{"compound": "C2H5Cl", "space_group": "P21/c, No. 14", "system": "at 3 GPa", "method": "r2SCAN+D3(BJ)", "volume per atom [Å³/atom]": 8, "expt.": "C2H5Cl (P21/c) at ambient pressure: volume 11.05 Å³/atom (120 K, diffraction)"}
{"compound": "BiIn5Ag2Ni2", "space_group": "P3m1, No. 156", "method": "SevenNet-l3i5 (machine-learned potential)", "volume per atom [Å³/atom]": 22}
{"compound": "Ni4Au5", "space_group": "C2/m, No. 12", "method": "DFT-r2SCAN", "remark": "doubtful", "volume per atom [Å³/atom]": 15}
{"compound": "CdPb4SeTe4", "space_group": "I4/mmm, No. 139", "method": "DFT-PBEsol", "volume per atom [Å³/atom]": 32}
{"compound": "In6Rh4Sc3Zr3", "space_group": "Amm2, No. 38", "system": "at 8 GPa", "method": "DFT-r2SCAN", "volume per atom [Å³/atom]": 19}
{"compound": "BaLa2Ir", "space_group": "R-3m", "system": "+0.5% biaxial strain in the (0001) plane", "method": "vdW-DF-cx", "volume per atom [Å³/atom]": 37}
{"compound": "Ba3Mg3In2Ga", "space_group": "P-62m", "system": "+3% biaxial strain in the (11-20) plane", "method": "DFT-r2SCAN", "volume per atom [Å³/atom]": 34}
{"compound": "OsBaN3", "space_group": "Pmc21, No. 26", "method": "mBEEF", "volume per atom [Å³/atom]": 20}
{"compound": "H-phase AlTi2C", "system": "uniaxial [0001] strain of +1%", "method": "DFT-HSE06", "volume per atom [Å³/atom]": 14}
{"compound": "Ca3Ti2O7", "space_group": "Imm2", "method": "MACE-MPA-0 (machine-learned potential)", "volume per atom [Å³/atom]": 12}
{"compound": "CrCsSe2", "space_group": "R-3m, No. 166", "method": "DFT (LDA)", "volume per atom [Å³/atom]": 24}
{"compound": "TlCoCl3", "space_group": "P63/mmc", "system": "spins parallel", "method": "DFT-r2SCAN", "volume per atom [Å³/atom]": 24}
{"compound": "FeMn3Ti4", "space_group": "P4/mmm, No. 123", "system": "(100) plane strained biaxially by +1%", "method": "PET-OMat-S (machine-learned potential)", "volume per atom [Å³/atom]": 13}
{"compound": "Cd6S2SeTe3", "space_group": "P3m1, No. 156", "system": "(10-10) plane strained biaxially by -1.6%", "method": "Stillinger-Weber (force field)", "volume per atom [Å³/atom]": 29}
{"compound": "CoV11", "space_group": "Immm, No. 71", "system": "uniaxial [001] strain of -1.2%", "method": "MEAM (force field)", "volume per atom [Å³/atom]": 13}
{"compound": "AlScLa2Se6", "space_group": "Fm-3m, No. 225", "method": "PET-OMat-S (machine-learned potential)", "volume per atom [Å³/atom]": 25}
{"compound": "Hg4SnZnS2Se4", "space_group": "Cm, No. 8", "method": "DFT-PBEsol", "volume per atom [Å³/atom]": 27}
{"compound": "InRh2Ta2", "space_group": "I4/mmm, No. 139", "method": "HSE12s", "volume per atom [Å³/atom]": 17}
{"compound": "AlPtO4", "space_group": "I41md, No. 109", "method": "PET-OMAD-S (machine-learned potential)", "volume per atom [Å³/atom]": 10}
{"compound": "PdIr", "space_group": "I41/amd, No. 141", "method": "DFT-HSE06", "volume per atom [Å³/atom]": 14}
{"compound": "Si5C3", "space_group": "P-4m2, No. 115", "method": "vdW-DF-C09", "volume per atom [Å³/atom]": 14}
{"compound": "Pt2ScGe", "space_group": "Cmcm, No. 63", "method": "DFT-r2SCAN", "volume per atom [Å³/atom]": 17}
{"compound": "cubic nitrogen dioxide", "space_group": "Im-3, No. 204", "method": "PBEsol+D3(BJ)", "volume per atom [Å³/atom]": 13, "expt.": "volume 12.94 Å³/atom (100 K, diffraction)"}
{"compound": "Sc2Nb2Fe2SiGe3", "space_group": "Cm", "system": "-0.75% biaxial strain in the (100) plane", "method": "DFT-HSE06", "volume per atom [Å³/atom]": 16}
{"compound": "In3GaAl2Sb6", "space_group": "Pm", "method": "DFT-HSE06", "volume per atom [Å³/atom]": 32}
{"compound": "B4NP2Sb", "space_group": "P3m1, No. 156", "method": "PET-OMat-S (machine-learned potential)", "volume per atom [Å³/atom]": 12}
{"compound": "rhombohedral CuLaO3", "system": "uniaxial [11-20] strain of -1%", "method": "DFT-r2SCAN", "volume per atom [Å³/atom]": 11, "expt.": "unstrained CuLaO3 (R-3c): volume 11.54 Å³/atom (diffraction)"}
{"compound": "MgB4 (magnesium tetraboride)", "space_group": "Pnma, No. 62", "system": "(001) plane strained biaxially by +1.2%", "method": "DFT-HSE06", "volume per atom [Å³/atom]": 9, "expt.": "unstrained MgB4 (Pnma): volume 9.04 Å³/atom (diffraction)"}
{"compound": "TeP2O6F2", "space_group": "P-3, No. 147", "system": "(0001) plane strained biaxially by +2%", "method": "HSE06+D3", "volume per atom [Å³/atom]": 15}
{"compound": "ZrScP2", "space_group": "R-3m, No. 166", "method": "DFT-PBEsol", "volume per atom [Å³/atom]": 18}
{"compound": "W4Cr5", "space_group": "P-3m1, No. 164", "method": "PET-OMat-S (machine-learned potential)", "volume per atom [Å³/atom]": 14}
{"compound": "Fe2RuTi3Ge3", "space_group": "Ima2, No. 46", "method": "DFT-PBE", "volume per atom [Å³/atom]": 14}